O3RuTi (No. 161) was studied in DFT (PBE), where its cell volume per atom equals 10.4 Å³/atom.
AlB3N4 (No. 187) was studied in MACE-MPA-0+D3(BJ) (machine-learned potential), where its cell volume per atom equals 10.6 Å³/atom.
As measured, O2Sn (P42/mnm) has a volume of 11.91 Å³/atom (diffraction). O2Sn (No. 152) was studied in DFT-LDA, where its cell volume per atom equals 14.5 Å³/atom.
When unstrained GeMnO3 (Pbca) is measured, the volume is 12.20 Å³/atom (diffraction). GeMnO3 ilmenite ((0001) plane strained biaxially by +0.8%) was studied in rigid-ion Morse (force field), where its cell volume per atom equals 10.6 Å³/atom.
SnCdSSe (R3m) was studied in DFT (PBEsol), where its cell volume per atom equals 30.0 Å³/atom.
Within MACE-MPA-0 (machine-learned potential), AgO5SeV (No. 57) ((100) plane strained biaxially by -1.5%) is found to have a cell volume per atom of 14.8 Å³/atom.
Within MEAM (force field), MnCo (Pm-3m) is found to have a cell volume per atom of 11.4 Å³/atom.
As3Ga4P (No. 156) (pressurized to 4.5 GPa) was studied in DFT (PBE), where its cell volume per atom equals 21.6 Å³/atom.
Within r2SCAN meta-GGA, Al2CoNi2Ti (No. 38) (uniaxial [010] strain of -0.8%) is found to have a cell volume per atom of 12.3 Å³/atom.
Nb2S5 (No. 10) (pressurized to 3 GPa) was studied in rev-vdW-DF2, where its cell volume per atom equals 23.7 Å³/atom.
Within DFT (PBE), CaMn2Pb2 (No. 139) (↑↓↑↓ spin stacking of (100) planes) is found to have a cell volume per atom of 24.8 Å³/atom.
Ba2O6SnTi (No. 123) (initialized in orthorhombic Pmm2) was studied in rigid-ion Morse (force field), where its cell volume per atom equals 13.4 Å³/atom.
Si3Sn (No. 42) ((010) plane strained biaxially by +0.75%) was studied in DFT (PBE), where its cell volume per atom equals 25.5 Å³/atom.
Measurements on Ta (Im-3m) at ambient pressure find a volume of 18.01 Å³/atom (diffraction). Within DFT (PBEsol), body-centered cubic Ta (pressurized to 12 GPa) is found to have a cell volume per atom of 16.8 Å³/atom.
When NbO2 (I41/a) is measured, the volume is 11.69 Å³/atom (diffraction). rutile NbO2 (No. 136) was studied in CHGNet 0.3.0 (machine-learned potential), where its cell volume per atom equals 12.2 Å³/atom.
In the lab, CoAs (Cmcm) shows a volume of 13.43 Å³/atom (diffraction). Within PET-OMat-S (machine-learned potential), CoAs (P63/mmc) is found to have a cell volume per atom of 13.9 Å³/atom.
Within SevenNet-l3i5 (machine-learned potential), Co4Pd (Cmcm) is found to have a cell volume per atom of 12.1 Å³/atom.
Cu2O4SnZn (No. 164) ((0001) plane strained biaxially by -0.5%) was studied in SevenNet-0 (machine-learned potential), where its cell volume per atom equals 13.6 Å³/atom.
Within r2SCAN meta-GGA, Hf2N2O (No. 139) is found to have a cell volume per atom of 17.1 Å³/atom.
Ge3SnS2Te2 (P4/mmm) (at 0.5 GPa) was studied in PET-OMAD-S (machine-learned potential), where its cell volume per atom equals 23.9 Å³/atom.
CaVAsO6 (Cm) (+1% biaxial strain in the (001) plane) was studied in DFT (PBEsol), where its cell volume per atom equals 14.7 Å³/atom.
Experiment gives Mg2Sn (Fm-3m) at ambient pressure a volume of 25.73 Å³/atom (diffraction). antifluorite Mg2Sn (pressurized to 1.5 GPa) was studied in DFT-LDA, where its cell volume per atom equals 24.3 Å³/atom.
Within DFT (PBEsol), AgBiF4 (Cmmm) is found to have a cell volume per atom of 18.0 Å³/atom.
O9Pb3Ti2Zr (No. 65) was studied in SevenNet-0 (machine-learned potential), where its cell volume per atom equals 13.4 Å³/atom.
When MnPtSn (F-43m) at ambient pressure is measured, the volume is 20.48 Å³/atom (diffraction). Within DFT (PBE), half-Heusler MnPtSn (pressurized to 12 GPa) is found to have a cell volume per atom of 18.2 Å³/atom.
In4SeS3 (P1) (+0.75% biaxial strain in the (001) plane) was studied in r2SCAN+D3(BJ), where its cell volume per atom equals 24.9 Å³/atom.
GaSeTeTl (No. 69) (uniaxial [100] strain of -2%) was studied in PET-OMat-S (machine-learned potential), where its cell volume per atom equals 30.0 Å³/atom.
Al2As7B3Ga2 (No. 119) (pressurized to 2.5 GPa) was studied in DFT (PBEsol), where its cell volume per atom equals 18.1 Å³/atom.
When unstrained O2Si (P3121) is measured, the volume is 12.58 Å³/atom (diffraction). Within PET-MAD-S 1.6 (machine-learned potential), O2Si (No. 46) ((001) plane strained biaxially by -0.8%) is found to have a cell volume per atom of 17.5 Å³/atom.
MoN2W (No. 25) was studied in SevenNet-0 (machine-learned potential), where its cell volume per atom equals 10.4 Å³/atom.
When Ag3Sb (Pmmn) is measured, the volume is 19.03 Å³/atom (diffraction). Within DFT (PBE), Ag3Sb (No. 59) is found to have a cell volume per atom of 19.9 Å³/atom.
AlBNP (No. 187) was studied in PET-OMat-S+D3(BJ) (machine-learned potential), where its cell volume per atom equals 14.0 Å³/atom.